Computed values

compound & symmetry & system & functional & result & measured \\
\hline
chalcopyrite CdGeAs2 & I-42d & -3.6% biaxial strain in the (100) plane & AM05 & calculated band gap 0.00 eV & unstrained CdGeAs2 (I-42d): band gap = 0.57 eV \\
RuLaCs₂O₆ & #225 & - & BEEF-vdW & volume 16.9 Å³/atom & - \\
Pb₃Cd₂S₃Se₂ & #166 & - & r2SCAN+SOC & calculated smallest direct gap 0.892 eV & - \\
ZnHgCd₂S₄ & #6 & -1.5% isotropic strain within the (001) plane & DFT-r2SCAN & volume 23.7 Å³/atom & - \\
CuNbO3 & P21/c & +2% biaxial strain in the (001) plane, other dimensions held & evGW@r2SCAN & calculated smallest direct gap 1.861 eV; median energy of the optical transitions 5.749 eV & unstrained CuNbO3 (C2/m): smallest direct gap = 2.09 eV (powder, diffuse reflectance) \\
Sn₂TeSe₆ & #162 & - & r2SCAN+D3(BJ) & hole mass (harmonic mean over directions) 0.966 m_e; shear modulus (Hill average) 16.54 GPa; Young's modulus (Hill average) 41.99 GPa; elastic constant C11 92.61 GPa; elastic constant C12 32.44 GPa & - \\
AlNi₂Ti & #225 & +1.6% isotropic strain within the (001) plane & DFT (LDA) & density of states within about 0.2 eV of the Fermi level 0.854 states/eV per atom; mean Fermi velocity 2.858 10⁵ m/s; energy relative to the unstrained cell 3.812 meV/atom; mean in-plane stress, positive in tension 3.294 GPa & - \\
Zn₄Lu₃Si₂ & #189 & - & WC+SOC & density of states within about 0.2 eV of the Fermi level 0.361 states/eV per atom & - \\
Pd₈Rh & #139 & +2.25% isotropic strain within the (001) plane & vdW-DF-cx & density of states within about 0.2 eV of the Fermi level 2.209 states/eV per atom & - \\
SnLaO & #129 & - & WC & calculated band gap 0.00 eV & - \\
Co₂YGe₂ & #139 & - & MS0 & density of states within about 0.4 eV of the Fermi level 0.393 states/eV per atom & - \\
Au₂Pd₁₀SeS & #139 & uniaxial strain ∥ [001]: -1% & DFT-r2SCAN & lattice constant a 5.663 Å; lattice constant c 13.91 Å; density 11.68 g/cm³; mean distance to the nearest neighbour 2.565 Å; shortest distance from Se to its first shell of neighbours 2.507 Å; longest distance from Se to its first shell of neighbours 2.507 Å & - \\